Simulation summary

With DFT (r2SCAN), we obtain for CdCN2 (R-3m) a shear modulus of 23.6 GPa, a Young's modulus of 65.6 GPa, a Poisson ratio of 0.39, a density of 4.79 g/cm³, a hydrostatic bulk modulus of 90.9 GPa and a universal anisotropy index of 3.4.

Calculations on monoclinic La₈ZnSi₂ (C2/m) with DFT (r2SCAN) yield a shear modulus of 10.9 GPa, a Young's modulus of 29.8 GPa, a Poisson ratio of 0.36, a density of 6.21 g/cm³, a hydrostatic bulk modulus of 35.3 GPa and a universal anisotropy index of 9.8.

Calculations on tetragonal YPd₄Ga₈ (I4/mmm) with DFT (r2SCAN) yield a shear modulus of 48.8 GPa, a Young's modulus of 129 GPa, a Poisson ratio of 0.32, a density of 8.43 g/cm³, a hydrostatic bulk modulus of 119 GPa and a universal anisotropy index of 0.06.

Calculations on orthorhombic Ba₂Cu₂O₅ (Pna2₁) with DFT (r2SCAN) yield a shear modulus of 19.1 GPa, a Young's modulus of 50.1 GPa, a Poisson ratio of 0.31, a density of 5.26 g/cm³, a hydrostatic bulk modulus of 37.2 GPa and a universal anisotropy index of 1.6.

Calculations on monoclinic CoMn₂Ti₂S₈ (C2/m) with DFT (r2SCAN) yield a shear modulus of 36.2 GPa, a Young's modulus of 91.0 GPa, a Poisson ratio of 0.26, a density of 3.79 g/cm³, a hydrostatic bulk modulus of 61.3 GPa and a universal anisotropy index of 0.47.

With DFT (r2SCAN), we obtain for hexagonal TiNbCAs (P6₃mc) a shear modulus of 135 GPa, a Young's modulus of 330 GPa, a Poisson ratio of 0.22, a density of 6.86 g/cm³, a hydrostatic bulk modulus of 199 GPa and a universal anisotropy index of 0.26.

With r2SCAN+rVV10, we obtain for monoclinic Bi₂Se₃ (P2₁/m) a shear modulus of 13.7 GPa, a Young's modulus of 35.8 GPa, a Poisson ratio of 0.31, a density of 7.06 g/cm³, a hydrostatic bulk modulus of 30.3 GPa and a universal anisotropy index of 1.5. As measured, Bi2Se3 (R-3m) has a Young's modulus of 110.2 GPa (Se-deficient, Bi-rich, c-axis-oriented film on InP(111), nanoindentation) and a density of 7.51 g/cm³ (298 K). As measured, Bi2Se3 (rhombohedral tetradymite, R-3m) has a bulk modulus of 53 GPa (300 K, high-pressure powder XRD).

Calculations on ScPd6Au (P4/mmm) with DFT (r2SCAN) yield a shear modulus of 51.1 GPa, a Young's modulus of 139 GPa, a Poisson ratio of 0.36, a density of 11.7 g/cm³, a hydrostatic bulk modulus of 168 GPa and a universal anisotropy index of 1.7.

With DFT (r2SCAN), we obtain for monoclinic Y₂Zn₃Al (Cm) a shear modulus of 51.3 GPa, a Young's modulus of 125 GPa, a Poisson ratio of 0.22, a density of 5.54 g/cm³, a hydrostatic bulk modulus of 73.6 GPa and a universal anisotropy index of 0.24.

With DFT (r2SCAN), we obtain for tetragonal YNi₂Zn₂ (I4/mmm) a shear modulus of 31.5 GPa, a Young's modulus of 86.4 GPa, a Poisson ratio of 0.37, a density of 7.10 g/cm³, a hydrostatic bulk modulus of 112 GPa and a universal anisotropy index of 0.62.

With r2SCAN+rVV10, we obtain for RhTe6I3 (R-3c) a shear modulus of 9.2 GPa, a Young's modulus of 23.8 GPa, a Poisson ratio of 0.30, a density of 6.04 g/cm³, a hydrostatic bulk modulus of 18.4 GPa and a universal anisotropy index of 4.3.

Calculations on trigonal Ba₃ZnTe₂O₉ (P-3m1) with DFT (r2SCAN) yield a shear modulus of 57.5 GPa, a Young's modulus of 150 GPa, a Poisson ratio of 0.30, a density of 6.75 g/cm³, a hydrostatic bulk modulus of 128 GPa and a universal anisotropy index of 0.78.

With r2SCAN+rVV10, we obtain for tetragonal Sn₂SbSe (P4mm) a shear modulus of 16.6 GPa, a Young's modulus of 44.3 GPa, a Poisson ratio of 0.34, a density of 6.45 g/cm³, a hydrostatic bulk modulus of 43.3 GPa and a universal anisotropy index of 12.

With DFT (r2SCAN), we obtain for tetragonal K₂Ce(PO₄)₂ (I4₁/amd) a shear modulus of 22.8 GPa, a Young's modulus of 61.9 GPa, a Poisson ratio of 0.36, a density of 3.25 g/cm³, a hydrostatic bulk modulus of 73.1 GPa and a universal anisotropy index of 1.5. When K2Ce(PO4)2 (monoclinic, P21/c) is measured, the bulk modulus is 52 GPa (high-pressure powder XRD).

Calculations on WRuB (Pnma) with DFT (r2SCAN) yield a shear modulus of 172 GPa, a Young's modulus of 439 GPa, a Poisson ratio of 0.28, a density of 14 g/cm³, a hydrostatic bulk modulus of 330 GPa and a universal anisotropy index of 0.27.

With DFT (r2SCAN), we obtain for orthorhombic Mg₂Au₂Zn (Immm) a shear modulus of 22.6 GPa, a Young's modulus of 62.4 GPa, a Poisson ratio of 0.38, a density of 9.12 g/cm³, a hydrostatic bulk modulus of 82.0 GPa and a universal anisotropy index of 1.9.

Calculations on cubic Y₁₂Co₆Te (Im-3) with DFT (r2SCAN) yield a shear modulus of 26.7 GPa, a Young's modulus of 68.4 GPa, a Poisson ratio of 0.28, a density of 5.54 g/cm³, a hydrostatic bulk modulus of 52.2 GPa and a universal anisotropy index of 0.02.

Calculations on Ba2Sr6MnTi7O24 (Cmm2) with r2SCAN+U yield a shear modulus of 113 GPa, a Young's modulus of 276 GPa, a Poisson ratio of 0.22, a density of 5.42 g/cm³, a hydrostatic bulk modulus of 163 GPa and a universal anisotropy index of 0.10.

With DFT (r2SCAN), we obtain for tetragonal YCuAsO (P4/nmm) a shear modulus of 33.9 GPa, a Young's modulus of 90.2 GPa, a Poisson ratio of 0.33, a density of 6.21 g/cm³, a hydrostatic bulk modulus of 83.5 GPa and a universal anisotropy index of 1.4.

Calculations on CuNbO3F (P-1) with DFT (r2SCAN) yield a shear modulus of 44.6 GPa, a Young's modulus of 115 GPa, a Poisson ratio of 0.30, a density of 4.95 g/cm³, a hydrostatic bulk modulus of 67.3 GPa and a universal anisotropy index of 4.7.

With DFT (r2SCAN), we obtain for rhombohedral Sr₃CaIrO₆ (R-3c) a shear modulus of 58.4 GPa, a Young's modulus of 150 GPa, a Poisson ratio of 0.28, a density of 6.25 g/cm³, a hydrostatic bulk modulus of 113 GPa and a universal anisotropy index of 0.28.

With r2SCAN+rVV10, we obtain for hexagonal AlSe (P-6m2) a shear modulus of 18.5 GPa, a Young's modulus of 46.3 GPa, a Poisson ratio of 0.25, a density of 3.52 g/cm³, a hydrostatic bulk modulus of 25.5 GPa and a universal anisotropy index of 3.5.

With r2SCAN+rVV10, we obtain for monoclinic Ti₂TeSe₆ (C2/m) a shear modulus of 18.1 GPa, a Young's modulus of 45.9 GPa, a Poisson ratio of 0.27, a density of 5.21 g/cm³, a hydrostatic bulk modulus of 27.6 GPa and a universal anisotropy index of 6.5.

With DFT (r2SCAN), we obtain for orthorhombic Ca₄Pd₅P₅ (Cmcm) a shear modulus of 41.9 GPa, a Young's modulus of 110 GPa, a Poisson ratio of 0.32, a density of 5.40 g/cm³, a hydrostatic bulk modulus of 95.2 GPa and a universal anisotropy index of 0.31.

Calculations on tetragonal ThIr₂Ge₂ (P4/nmm) with DFT (r2SCAN) yield a shear modulus of 69.6 GPa, a Poisson ratio of 0.34, a density of 13.8 g/cm³, a hydrostatic bulk modulus of 189 GPa, a universal anisotropy index of 0.07 and a bulk over shear modulus of 2.72.

With r2SCAN+rVV10, we obtain for cubic La₄As₃ (I-43d) a shear modulus of 33.9 GPa, a Young's modulus of 87.4 GPa, a Poisson ratio of 0.29, a density of 6.70 g/cm³, a hydrostatic bulk modulus of 68.4 GPa and a universal anisotropy index of 0.21.

Calculations on monoclinic La₃Zn₄Sn₂ (C2/m) with DFT (r2SCAN) yield a shear modulus of 37.7 GPa, a Young's modulus of 94.0 GPa, a Poisson ratio of 0.25, a density of 6.65 g/cm³, a hydrostatic bulk modulus of 59.7 GPa and a universal anisotropy index of 0.91.

With DFT (r2SCAN), we obtain for rhombohedral Cu₃Mg₂SbO₆ (R-3c) a shear modulus of 54.6 GPa, a Young's modulus of 144 GPa, a Poisson ratio of 0.32, a density of 5.34 g/cm³, a hydrostatic bulk modulus of 121 GPa and a universal anisotropy index of 2.5.

With r2SCAN+rVV10, we obtain for monoclinic C₁₀H₆AgNO₂ (C2/c) a shear modulus of 7.4 GPa, a Young's modulus of 19.9 GPa, a Poisson ratio of 0.35, a density of 2.33 g/cm³, a hydrostatic bulk modulus of 17.3 GPa and a universal anisotropy index of 8.4.

Calculations on Sc3In2Te6 (C2/m) with r2SCAN+rVV10 yield a shear modulus of 23.4 GPa, a Young's modulus of 57.8 GPa, a Poisson ratio of 0.23, a density of 5.54 g/cm³, a hydrostatic bulk modulus of 36.1 GPa and a universal anisotropy index of 0.59.

With DFT (r2SCAN), we obtain for hexagonal Hf₃RhIrCuAl₃ (P-6) a shear modulus of 78.9 GPa, a Young's modulus of 204 GPa, a Poisson ratio of 0.29, a density of 10.8 g/cm³, a hydrostatic bulk modulus of 164 GPa and a universal anisotropy index of 0.92.

Calculations on SrAgZn (Imm2) with DFT (r2SCAN) yield a shear modulus of 16.8 GPa, a Young's modulus of 44.3 GPa, a Poisson ratio of 0.32, a density of 5.86 g/cm³, a hydrostatic bulk modulus of 38.6 GPa and a universal anisotropy index of 0.40.